DFT results

Crystal; Symmetry; Theory; Calculated minimum direct band gap [eV]; experiment
Ga₄SnSe₇; Pc, #7; BEEF-vdW; 1.56; band gap 2.55 eV